Calculated properties

| Formula | Symmetry | Case | Method | Remark | Result | experimental value |
|---|---|---|---|---|---|---|
| B8 AlAs | - | - | MACE-MPA-0 (machine-learned potential) | - | elastic stiffness constant C44 36.91 GPa; polycrystalline Poisson's ratio ν (Hill average) 0.313; aggregate compressional wave velocity V_P 5.290 km/s; v_t (polycrystal) 2.762 km/s; elastic-constant Debye temperature T_D 347.5 K | AlAs (F-43m): longitudinal speed of sound 5.7 km/s (approximate, derived from GaAs/AlAs superlattice line frequencies with elastic model, along growth axis, Raman folded acoustic phonons); AlAs (cubic, F-43m): Debye temperature 417 K (300 K); AlAs (zincblende, F-43m): Poisson's ratio 0.26 |
| trigonal InAlP2 | P3m1 | same cell size and shape as InAlAs2 | GGA-PBEsol | - | computed smallest direct gap 0.925 eV | In0.5Al0.5P (zincblende random alloy, F-43m): smallest direct gap 2.6 eV (film, low-temperature optical absorption) |
| orthorhombic KAlO2 | - | - | HLE16 | doubtful | hole eff. mass (directional harmonic avg.) 4.628 m₀ | - |
| tetragonal MgCdZn2S4 | I-42m | - | TASK | - | electron band mass 0.27 m₀ | - |